Crystal & Symmetry & System & measured & Theory & Result \\
\hline
Bi2RuScO6 & P4/mmm & - & - & MACE-MPA-0 (machine-learned potential) & elastic tensor component C44 40.12 GPa; isotropic Poisson ratio (VRH) 0.346; isotropic aggregate VP 5.300 km/s; polycrystalline shear wave velocity 2.574 km/s; Debye temperature derived from elastic moduli 364.9 K \\
ZnO2 & P42/mnm & - & ZnO2 (Pa-3): bulk modulus = 174 GPa (nanostructure, compression to 36 GPa at room temperature) & DFT (PBEsol) & bulk modulus K 119 GPa \\
CuNbMo14 & Cmmm & at 6 GPa & - & DFT (PBEsol) & average volume per atom 15.0 Å3/atom \\
orthorhombic La2AgAuIn4 & Amm2 & - & - & DFT (PBEsol) & E_form -0.54 eV per atom \\
CuS & P3m1 & - & - & WC & N(E) within ~0.4 eV of EF 0.777 states/eV per atom \\
monoclinic Bi3Sb2Se2 & C2/m & - & - & DFT (PBEsol) & average volume per atom 31.1 Å3/atom \\
tetragonal SiC (silicon carbide) & P-4m2 & -1% biaxial strain in the (001) plane & - & HSE06 hybrid DFT & N(E) within ~0.2 eV of EF 0.152 states/eV per atom \\
monoclinic C2H12Ga2N2 & P21/c & +0.75% shear strain between [001] and [010] & - & rVV10 & CBM effective mass 1.00 m_0 \\